First-principles data

| crystal | space group | case | functional | remark | result | experimental value |
|---|---|---|---|---|---|---|
| GdAgOSe | P4/nmm, no. 129 | - | DD-r²SCANH | - | largest atomic spin magnetic moment 6.939 μB | - |
| Ag2CuBi3 | P3m1, no. 156 | - | PET-MAD-S 1.6 (machine-learned potential) | doubtful: it relaxed to a cell whose proportions differ from the given one's by over 8% | formation energy from the elements 0.26 eV atom⁻¹ | - |
| Ca7Bi3O2 | I4/mmm, no. 139 | in the Sr7Bi3O2 lattice | r2SCAN | - | compression modulus 17 GPa | - |
| CdS (cadmium(II) sulfide) | R3m, no. 160 | under 3 GPa pressure | r²SCAN+SOC | - | electron band mass 0.16 m0 | CdS (phase not stated) at ambient pressure: electron mass 0.21 m_e (weighted average over directions) |
| Sc3Ag2Si4 | C2/m, no. 12 | - | r2SCAN | - | V/N 17.6 Å³/atom | - |
| CO2 (carbon dioxide) | P4_2/mnm, no. 136 | - | r2SCAN | doubtful | hole conductivity effective mass (directional harmonic mean) 3.050 m0 | - |
| C4H2N2O4 | P2_1/c, no. 14 | under 6 GPa pressure | rVV10 | - | lowest zone-centre optic mode frequency (negative when imaginary) 109.8 cm-1 | - |
| Nb6Mo | R-3, no. 148 | - | PET-OMAD-S (machine-learned potential) | - | Hill-averaged shear modulus GH 30.14 GPa; Young's modulus (Voigt–Reuss–Hill average) 85.07 GPa; elastic stiffness coefficient c11 199.7 GPa; elastic stiffness coefficient c12 136.1 GPa; elastic stiffness coefficient c13 147.0 GPa; elastic stiffness coefficient c33 182.0 GPa | - |
| CrSn2 | P6_222, no. 180 | +0.75% (0001) biaxial strain | HSE06 | - | DOS within ~0.2 eV of EF 0.432 states/eV per atom; near-EF spin polarization -10.97 %; largest atomic spin magnetic moment 3.739 μB | - |
| S (sulphur) | P2_1/c, no. 14 | - | HSE06+D3 | - | V/N 28.0 Å³/atom | S (Fddd): volume 25.76 Å³/atom (298 K, diffraction) |
| Ru3Ge | Pm-3m, no. 221 | - | HSE06 | - | V/N 14.1 Å³/atom | - |
| KAuCdS2 | P2/c | -0.5% uniaxial strain along [100] | vdW-DF | - | hole conductivity effective mass (directional harmonic mean) 0.962 m0 | - |
| Ca3Ga2O6 | I4/mmm | -2% uniaxial strain along [100] | TASK | - | 50th-percentile optical transition energy 10.70 eV | - |
| Ti7Te | Fm-3m | at 3 GPa | LDA (VWN) | - | DOS within ~0.2 eV of EF 1.375 states/eV per atom | - |
| Zr4N3 | C2/m, no. 12 | - | r²SCAN+SOC | - | calculated bandgap energy 0.00 eV | - |
| Pb2Ge3C | P3m1, no. 156 | - | HSE06 | - | DOS within ~0.2 eV of EF 0.129 states/eV per atom | - |
| Te (tellurium) | Pnnm, no. 58 | - | rev-vdW-DF2 | - | DOS within ~0.4 eV of EF 0.321 states/eV per atom | - |
| AgF2H | R-3m, no. 166 | under 4 GPa pressure | PBEsol | - | ρ_calc 5.567 g cm⁻³; average distance from each atom to its closest neighbor 1.453 angstrom; d_min(F–first shell) 1.136 angstrom; distance from F to its farthest first-shell neighbor 1.136 angstrom; volume change -20.74 % | - |
| ZnHfF6 | P-31c, no. 163 | - | PBEsol | - | V/N 13.9 Å³/atom | - |
| Al4Nb3C6 | R-3m | - | WC | - | DOS within ~0.4 eV of EF 0.255 states/eV per atom | - |
| TiCu3Al8 | C222, no. 21 | under 12 GPa pressure | r2SCAN | - | V/N 14.0 Å³/atom | - |
| Ca4ZnSn2 | R-3m, no. 166 | - | HSE06 | doubtful: it includes the strain energy of another functional's geometry | formation energy from the elements -0.58 eV atom⁻¹ | - |
| BaAu2SiS3Se | P1, no. 1 | - | MACE-MPA-0 (machine-learned potential) | - | lowest zone-centre optic mode frequency (negative when imaginary) 23.13 cm-1 | - |
| Ba5YN6 | C2/m | - | LDA | - | DOS within ~0.4 eV of EF 1.179 states/eV per atom | - |
| Mo2N | P-31m | - | r2SCAN | - | elastic stiffness coefficient c33 405.0 GPa; elastic stiffness coefficient c44 169.2 GPa; Poisson's ratio (Hill) 0.323; longitudinal sound velocity vl (polycrystalline) 7.179 km/s; polycrystalline transverse sound velocity 3.675 km/s; elastic Debye temperature θD 532.6 K | - |
| ordered ZrBr2.5Cl0.5 | Amm2, no. 38 | - | rVV10 | - | DOS within ~0.2 eV of EF 0.461 states/eV per atom; Hill-averaged shear modulus GH 9.08 GPa; Young's modulus (Voigt–Reuss–Hill average) 22.48 GPa; Poisson's ratio (Hill) 0.238 | - |
| C8H18N2O4 | C2/m, no. 12 | under 6 GPa pressure | PET-OMat-S+D3(BJ) (machine-learned potential) | without LO-TO splitting | highest optical phonon frequency at Γ 3118 cm-1 | - |
| Ni2PdAl | P4/mmm, no. 123 | - | PBEsol | - | magnetic moment 0.16 μB/atom | - |
| IrCoSi | P4/nmm, no. 129 | - | r²SCAN-L | - | DOS within ~0.2 eV of EF 1.115 states/eV per atom | - |
| Co4CuSe8 | F-43m | +2.4% uniaxial strain along [001] | HSE06 | - | calculated bandgap energy 0.00 eV | - |
| NbMoWReSe8 | Pmm2, no. 25 | -0.75% (010) biaxial strain | PBEsol+DMFT | - | calculated bandgap energy 0.00 eV | - |
| Fe5Ge2 | Ibam, no. 72 | -2% (001) biaxial strain | PBEsol | - | magnetic moment 1.21 μB/atom | - |